Calculations on C$_7$H$_5$P (Pc, monoclinic) (P = 1 GPa) with rVV10 yield a volume of 10.9 Å³/atom.

Calculations on Sc$_2$CoAs (Amm2, orthorhombic) (-2.4% (010) biaxial strain) with MACE-MPA-0 (machine-learned potential) yield an energy relative to the unstrained cell of 10.54 meV/atom and a mean in-plane stress, positive in tension of -4.029 GPa.

With PET-OMat-S (machine-learned potential), we obtain for Mn$_4$NbGa$_3$ (I4/mmm, tetragonal) a bulk modulus of 145 GPa.

With LDA, we obtain for Na$_2$TlNbO$_4$ (I-42m, tetragonal) a lowest optical phonon at the zone centre (negative if imaginary) of 48.40 cm⁻¹.

Calculations on YTiAu6 (P1) (P1 order with 50% unlike pairs) with PBEsol yield a density of states within about 0.4 eV of the Fermi level of 0.514 states/eV per atom and an energy relative to the Pmm2 order of 4.304 meV/atom.

With PBEsol, we obtain for CuV$_2$O$_6$ (P-1, triclinic) (-2.4% biaxial (001) strain at constant perpendicular cell length) a largest spin moment on one atom of 0.557 μB, an energy relative to the unstrained cell of 6.801 meV/atom and a mean in-plane stress, positive in tension of -3.700 GPa. Experimentally, CuV2O6 (P-1) has an ordered moment of 0.72 μB (for Cu, assuming one of two possible magnetic structures, extrapolated to 0 K, by neutron diffraction, on a powder).

Calculations on C$_9$H$_9$ClO$_3$ (P2$_1$, monoclinic) with r2SCAN yield a calculated smallest direct gap of 3.413 eV.

With AM05, we obtain for TiNb2Cd (P42/mmc) a density of states within about 0.2 eV of the Fermi level of 1.388 states/eV per atom.